C20H28S4 (P-1): calculated and measured properties

Volume: calculated: r²SCAN+rVV10 9.19 Å³/atom; HSE06+D3 9.414 Å³/atom | expt.: 9.83 Å³/atom (293 K, diffraction)